Simulation summary

| Crystal | Symmetry | Case | Method | Remark | Result | experimental value |
|---|---|---|---|---|---|---|
| tetragonal Tl-2201 | - | -0.5% uniaxial deformation along [001] | PBEsol | - | lattice constant a 3.838 Å; lattice constant c 23.35 Å; density 8.140 g/cm³; mean distance to the nearest neighbour 2.116 Å; shortest distance from Cu to its first shell of neighbours 1.919 Å; longest distance from Cu to its first shell of neighbours 1.919 Å | unstrained Tl2Ba2CuO6 (I4/mmm): a = 3.866, b = 3.866, c = 23.239 Å, density 8.06 g/cm³ |
| CuAu-I-type PtMn | - | - | PBEsol | doubtful: the run may have ended in a false, metastable or unconverged electronic or spin state | lattice constant a 2.743 Å; lattice constant c 3.710 Å; density 14.87 g/cm³; mean distance to the nearest neighbour 2.684 Å | a = 2.827, c = 3.669 Å (diffraction) |
| W₂Ti₂SeSTe₆ | Pm | -0.75% biaxial strain parallel to (001) | rev-vdW-DF2 | - | lattice constant a 6.065 Å; lattice constant b 3.492 Å; lattice constant c 13.94 Å; density 7.540 g/cm³; mean distance to the nearest neighbour 2.611 Å; shortest distance from Te to its first shell of neighbours 2.729 Å | - |
| WC-type molybdenum phosphide | - | - | r2SCAN | - | lattice constant a 3.237 Å; lattice constant c 3.181 Å; density 7.304 g/cm³; mean distance to the nearest neighbour 2.454 Å | a = 3.222, c = 3.191 Å (hexagonal), density 7.34 g/cm³ |
| CaMgSi (calcium magnesium silicide) | Pnma | - | PBEsol | - | lattice constant a 7.391 Å; lattice constant b 4.406 Å; lattice constant c 8.226 Å; density 2.293 g/cm³; mean distance to the nearest neighbour 2.838 Å; shortest distance from Ca to its first shell of neighbours 3.066 Å | a = 7.475, b = 4.427, c = 8.315 Å (296 K, diffraction, on the paper's own axes) |
| TaIrO₄ | P2₁/c | external pressure of 5 GPa | r2SCAN | - | lattice constant a 4.967 Å; lattice constant b 4.932 Å; lattice constant c 4.945 Å; density 11.98 g/cm³; mean distance to the nearest neighbour 2.002 Å; shortest distance from Ta to its first shell of neighbours 1.984 Å | - |
| KCrW₂O₈ | C2/m | - | PBE+U | - | lattice constant a 9.420 Å; lattice constant b 5.849 Å; lattice constant c 7.822 Å; β of the conventional cell 91.30 ° | - |
| 2H-SnS2 | P-3m1 | +3% biaxial strain in the (0001) plane | PBE+D3(BJ) | - | lattice constant a 3.778 Å; lattice constant c 5.622 Å; density 4.369 g/cm³; mean distance to the nearest neighbour 2.613 Å; shortest distance from S to its first shell of neighbours 2.613 Å; longest distance from S to its first shell of neighbours 2.613 Å | unstrained SnS2 (P-3m1): a = 3.649 Å (powder X-ray diffraction); unstrained SnS2 (berndtite, P-3m1): density 4.5 g/cm³ (synthetic) |
| δ-molybdenum mononitride | P6₃mc | -1% biaxial strain parallel to (0001) | PBEsol | - | lattice constant a 5.625 Å; lattice constant c 5.665 Å; density 9.412 g/cm³; mean distance to the nearest neighbour 2.130 Å; shortest distance from N to its first shell of neighbours 2.116 Å; longest distance from N to its first shell of neighbours 2.195 Å | unstrained MoN (hexagonal): density 9.2 g/cm³ (298 K); unstrained MoN (hexagonal, N superlattice, P63mc): a = 5.725, c = 5.608 Å |
| In₂AlP₂Sb | Imm2 | -0.75% biaxial strain parallel to (100) | PBEsol | - | lattice constant a 4.213 Å; lattice constant b 4.202 Å; lattice constant c 17.74 Å; density 4.658 g/cm³; mean distance to the nearest neighbour 2.520 Å; shortest distance from In to its first shell of neighbours 2.547 Å | - |
| MnFePtNi | Pmmm | - | PBEsol | - | lattice constant a 3.639 Å; lattice constant b 3.661 Å; lattice constant c 3.680 Å; density 12.35 g/cm³; mean distance to the nearest neighbour 2.581 Å; shortest distance from Pt to its first shell of neighbours 2.581 Å | - |
| LiVNBr | P-6m2 | at 6 GPa | PBE+D3(BJ) | - | lattice constant a 2.975 Å; lattice constant c 12.04 Å; density 5.464 g/cm³; mean distance to the nearest neighbour 2.167 Å; shortest distance from V to its first shell of neighbours 2.079 Å; longest distance from V to its first shell of neighbours 2.496 Å | - |
| Cs₂HfCl₆ (cesium hafnium chloride) | Fm3̄m | - | PBE | - | lattice constant a 10.72 Å; density 3.537 g/cm³; mean distance to the nearest neighbour 2.761 Å | a = 10.421 Å (300 K, powder X-ray diffraction), density 3.9 g/cm³ (single crystal) |
| ZnSnO3 | R3m | +2.4% biaxial strain in the (0001) plane | rev-vdW-DF2 | - | lattice constant a 3.497 Å; lattice constant c 17.43 Å; density 6.264 g/cm³; mean distance to the nearest neighbour 2.062 Å; longest distance from O to its first shell of neighbours 2.293 Å; strain normal to the (0001) plane -2.940 % | - |
| SnCu₃O₄ | P2/m | external pressure of 1.5 GPa | r2SCAN | - | lattice constant a 5.486 Å; lattice constant b 3.097 Å; lattice constant c 6.057 Å; density 6.322 g/cm³; mean distance to the nearest neighbour 1.891 Å; mean distance from the Sn site to its 6 nearest neighbours 2.061 Å | - |
| Ag₂In₄Sn | I4mm | - | PBEsol | - | lattice constant a 3.209 Å; lattice constant c 30.95 Å; density 8.271 g/cm³; mean distance to the nearest neighbour 3.027 Å; shortest distance from Ag to its first shell of neighbours 2.836 Å; longest distance from Ag to its first shell of neighbours 3.577 Å | - |
| Pb₃S₂Se | I4/mmm | -1% biaxial strain parallel to (001) | PBEsol | - | lattice constant a 4.183 Å; lattice constant c 17.94 Å; density 8.091 g/cm³; mean distance to the nearest neighbour 2.943 Å; shortest distance from Se to its first shell of neighbours 2.958 Å; longest distance from Se to its first shell of neighbours 3.047 Å | - |
| SrFe₂ZrO₆ | P4/mmm | external pressure of 12 GPa | PBEsol | - | lattice constant a 3.634 Å; lattice constant c 7.313 Å; density 6.647 g/cm³; mean distance to the nearest neighbour 1.960 Å; shortest distance from Zr to its first shell of neighbours 2.383 Å; longest distance from Zr to its first shell of neighbours 2.569 Å | - |
| rock-salt rubidium chloride | Fm3̄m | - | r2SCAN | - | lattice constant a 6.611 Å; density 2.780 g/cm³; mean distance to the nearest neighbour 3.306 Å; shortest distance from Cl to its first shell of neighbours 3.306 Å; longest distance from Cl to its first shell of neighbours 3.306 Å | a = 6.592 Å (X-ray powder diffraction), density 2.8 g/cm³ (cubic, given as specific gravity) |
| SiO₂ (silica) | Pna2₁ | -2.25% uniaxial deformation along [001] | PBE | - | lattice constant a 5.146 Å; lattice constant b 7.101 Å; lattice constant c 4.969 Å; density 2.198 g/cm³; mean distance to the nearest neighbour 1.626 Å; shortest distance from Si to its first shell of neighbours 1.626 Å | unstrained SiO2 (phase not stated): density 2.66 g/cm³ (specific gravity) |
| ZrSnS₃Se | P3m1 | -1.2% biaxial strain parallel to (0001) | PBE+D3(BJ) | - | lattice constant a 3.634 Å; lattice constant c 11.85 Å; density 4.718 g/cm³; mean distance to the nearest neighbour 2.580 Å; shortest distance from Sn to its first shell of neighbours 2.573 Å; longest distance from Sn to its first shell of neighbours 2.574 Å | - |
| PbSi₂Ge₃ | Cm | +2.25% biaxial strain parallel to (100) | PBEsol | - | lattice constant a 17.63 Å; lattice constant b 4.145 Å; lattice constant c 8.410 Å; density 5.364 g/cm³; mean distance to the nearest neighbour 2.463 Å; shortest distance from Pb to its first shell of neighbours 2.655 Å | - |
| InGaAsSb | Pmm2 | +2.4% uniaxial deformation along [100] | PBE | - | lattice constant a 4.465 Å; lattice constant b 4.394 Å; lattice constant c 6.157 Å; density 5.240 g/cm³; mean distance to the nearest neighbour 2.641 Å; shortest distance from Sb to its first shell of neighbours 2.680 Å | - |
| SrLaFe₂O₆ | P4/mmm | ferromagnetic | PBEsol | - | lattice constant a 3.802 Å; lattice constant c 7.620 Å; density 6.544 g/cm³; mean distance to the nearest neighbour 2.051 Å | - |